WPt3 (I4/mmm)
functional: PET-OMat-S (machine-learned potential)
remark: without LO-TO splitting
highest phonon wavenumber at q = 0 (without LO–TO splitting): 169 cm^-1

TaSSe, sheet, ε<sub>biax</sub> = +1% in plane
functional: SevenNet-0 (machine-learned potential)
strain-induced change in total energy: 1.962 meV atom⁻¹
average in-plane stress (tensile positive): 0.929 N/m

MgZnI<sub>4</sub> (P2/m)
functional: HSE06@PBE
calculated band gap: 2.83 eV

KPb<sub>2</sub>PCl<sub>2</sub> (P-6m2)
functional: PBEsol
atomic volume: 28.1 Å³/atom

GeBi<sub>2</sub>Te<sub>4</sub>, sheet, ε<sub>biax</sub> = +1.6% in plane
functional: r²SCAN
lowest zone-centre optic mode frequency (negative when imaginary): 24.63 cm^-1

NaVOH<sub>3</sub> (P-1)
functional: PET-OMat-S (machine-learned potential)
remark: not the ground state; without LO-TO splitting
highest phonon wavenumber at q = 0 (without LO–TO splitting): 1649 cm^-1

delta-titanium nitride, -2% (001) biaxial strain
functional: PBE
atomic volume: 9.3 Å³/atom
expt.: unstrained TiN (Fm-3m): volume 9.51 Å³/atom (diffraction)

Ca3ZrSn2O9 (Cmmm)
functional: HSE06@PBE
calculated band gap: 4.09 eV